Calculated properties

With SevenNet-l3i5 (machine-learned potential), we obtain for In2MnZr6 (space group P-62m, hexagonal) a lowest zone-centre optic mode frequency (negative when imaginary) of 31.78 cm-1.

With Stillinger-Weber (force field), we obtain for Cd3ZnSSeTe2 (space group Cm, monoclinic) an average volume per atom of 29 Å³ per atom.

With r2SCAN, we obtain for PbRbBr3 (space group Pnma, orthorhombic) an average electronic part of the relative permittivity of 3.694 and a long-wavelength index of refraction (isotropic average) of 1.922.

With PBEsol, we obtain for K4CdAs2 (space group R-3m) (at 2 GPa) an electron effective mass m* of 0.24 mₑ.

Calculations on TeO3 (space group P6322, hexagonal) with r2SCAN yield an a of 4.761 Å, a unit-cell edge length c of 4.444 Å, a volumetric mass density of 6.686 g/cm³ and a ⟨d_NN⟩ of 1.925 Å. Experimentally, TeO3 (amorphous, α) has a density of 5.075 g/cm³ (289 K).

With EAM (force field), we obtain for AlZr6Ag (space group P4/mmm, tetragonal) (remark: without LO-TO splitting) an ω_max(Γ) of 213 cm-1.

Calculations on CuAgRhTa (space group F-43m, cubic) (keeping the TaRhCoCu lattice) with AM05 yield a density of states N(E) averaged over approximately E_F ± 0.2 eV of 0.836 states/eV per atom and an average electron speed at the Fermi level of 2.864 10⁵ m/s.

Calculations on TlY2CsSe4 (space group P-6m2, hexagonal) with PBEsol yield a bulk modulus K of 41 GPa.

Calculations on tetragonal BaO2 (space group I4/mmm) (-0.75% uniaxial strain along [110]) with r2SCAN yield an average volume per atom of 17 Å³ per atom. Experimentally, unstrained BaO2 (I4/mmm) has a volume of 16.52 Å³/atom (diffraction).

With LDA, we obtain for ZnSn2N (space group C2/m, monoclinic) a computed E_gap of 0.0 eV.

Calculations on VClBr3 (space group Pmn21, orthorhombic) with rVV10 yield a formation energy from the elements of -1.1 eV atom⁻¹.

With r2SCAN, we obtain for Mo2AgLaO8 (space group I-4, tetragonal) a static dielectric constant of 13.

Calculations on Al2MgSe4 (space group R-3m, rhombohedral) with r2SCAN+D3(BJ) yield a computed minimum direct band gap of 1.802 eV.

Calculations on MoBiN3 (space group Cmcm, orthorhombic) (under biaxial strain of -3% in the (001) plane) with HISS (remark: without LO-TO splitting) yield an ω_max(Γ) of 975 cm-1.

Calculations on Y2CN2O2 (space group P-3m1, trigonal) (under biaxial strain of -3% in the (0001) plane) with PBEsol yield a strain energy of 18.65 meV atom⁻¹ and an average in-plane stress (σ_xx + σ_yy)/2 (tensile > 0) of -7.442 GPa.

Calculations on AlBAs2 (space group R3m, rhombohedral) with HSE06 yield a computed E_gap of 1.3 eV.